Computed values

As measured, Ga2S3 (Cc) has a band gap of 3.2 eV. When Ga2S3 (space group R-3) is calculated with HSE03, the calculated band-gap energy is 0.96 eV.
Experimentally, Ge2Sb2Te5 (P-3m1) has an optical gap of 0.5 eV (hexagonal). When hexagonal GST (space group P-3m1, #164) is calculated with LDA (remark: doubtful: the k-points may have missed a band edge, or a crossing of bands), the calculated band-gap energy is 0.26 eV.
When NaPt4Sb2 (space group R-3m) is calculated with PBEsol, the calculated band-gap energy is 0.00 eV.
We ran PBEsol+D3(BJ) on ZnBa2B6O12 (space group R-3, #148) and found that its calculated band-gap energy is 4.61 eV.
We ran B3LYP on CaCl2-type calcium bromide (space group Pnnm, #58) (+2.4% biaxial strain in (100), no Poisson relaxation) and found that its calculated band-gap energy is 6.21 eV.
In experiments on unstrained NbO2 (I41/a), the band gap is 0.88 eV. We ran r2SCAN+rVV10 on NbO2 (niobium dioxide) (space group C2/m, #12) ((100) in-plane biaxial strain of +1.2%) and found that its calculated band-gap energy is 0.00 eV.
When MnCd2O4 (space group Fmmm, #69) is calculated with r2SCAN, the calculated band-gap energy is 0.64 eV.
When Cu4Na2S3 (space group C2/m, #12) ((010) in-plane biaxial strain of +2.4%) is calculated with HSE06, the calculated band-gap energy is 0.61 eV.
When Ge2InSb3Se8 (space group C222, #21) is calculated with PBEsol, the calculated band-gap energy is 0.00 eV.
When ZrCl4 (zirconium tetrachloride) (space group P2/c, #13) (uniaxially strained by -2.4% along [100]) is calculated with HSE06@PBE, the calculated band-gap energy is 5.22 eV.
In experiments on WO3 (monoclinic), the band gap is 2.6 eV (approximate value). We ran LDA on WO3 (tungsten trioxide) (space group Pm-3m, #221) and found that its calculated band-gap energy is 0.54 eV.
When GaInS2 (space group P-6m2, #187) (cell parameters taken from InGaSe2) is calculated with PBE0, the calculated band-gap energy is 2.07 eV.
When Y2SSe2 (space group P-6m2, #187) ((0001) in-plane biaxial strain of +2%) is calculated with PBEsol, the calculated band-gap energy is 0.82 eV.
When SnCdCs2Cl6 (space group P4/mmm, #123) (cell parameters taken from Cs2PbSnCl6) is calculated with HSE06@PBE, the calculated band-gap energy is 1.32 eV.
When Sn2S3Se (space group P3m1, #156) (under 1 GPa pressure) is calculated with GW (G0W0@LDA), the calculated band-gap energy is 0.81 eV.
When GeSn4 (space group R-3m, #166) (uniaxially strained by +1.2% along [010]) is calculated with r2SCAN, the calculated band-gap energy is 0.00 eV.
We ran rSCAN on an atomically thin sheet of PtSnS2Se2 (+2.4% equibiaxial in-plane strain) and found that its calculated band-gap energy is 1.10 eV.
Measurements on CdTe (P63mc) find a band gap of 1.47 eV (film, UV-Vis absorption). We ran PBE0 on wurtzite cadmium telluride and found that its calculated band-gap energy is 2.15 eV.
We ran r2SCAN on Ge4SiC3 (space group P3m1, #156) (under 1.5 GPa pressure) and found that its calculated band-gap energy is 0.00 eV.
We ran HSE06 on HfZr2CN2 (space group P3m1, #156) and found that its calculated band-gap energy is 0.00 eV.
We ran r2SCAN on Ti3Hf2SiCN3 (space group Imm2, #44) and found that its calculated band-gap energy is 0.00 eV.
When Mo3WS3Se5 (space group P3m1, #156) (+2.4% biaxial strain in (0001), no Poisson relaxation) is calculated with HSE06@PBE, the calculated band-gap energy is 0.80 eV.
When ScMg4Ca (space group F-43m, #216) is calculated with r2SCAN, the calculated band-gap energy is 0.00 eV.
We ran r2SCAN on Sn7Si9 (space group P3m1, #156) and found that its calculated band-gap energy is 0.00 eV.